Computed values

When CdZn9 (Amm2, No. 38) ((001) plane strained biaxially by +1.5%) is calculated with DFT (r2SCAN), the avg. in-plane stress (+ = tension) is 1.704 GPa.

When BaAg2Se2 (I4/mmm, No. 139) ((001) plane strained biaxially by +2%) is calculated with PBE+D4, the lowest optical phonon frequency at Γ (imaginary shown as negative) is 52.64 1/cm.

When InAlO3 (R3m) (-1% biaxial strain in the (11-20) plane) is calculated with DFT-PBEsol, the static dielectric constant is 10.

Experimentally, TiRu (Pm-3m) at ambient pressure has a volume of 14.42 Å³/atom (diffraction). When B2 TiRu (P = 6 GPa) is calculated with DFT (r2SCAN), the volume per atom is 14 Å3/atom.

When a two-dimensional crystal of titanium ditelluride is calculated with DFT-PBEsol, the mean in-plane stiffness (2D Young's modulus) is 42.28 N/m.

We ran SCAN on NiAs-type AlAs (P63/mmc) (at 4 GPa) and found that its density of states at the Fermi energy is 0.158 states/eV per atom.

We ran WC on ScInN2 (P4/mmm) (-0.75% uniaxial strain along [001]) and found that its theoretical band gap Eg is 0.6 eV.

We ran DFT (LDA) on SrCaO2 (R-3m, No. 166) and found that its average electron effective mass is 0.51 m₀.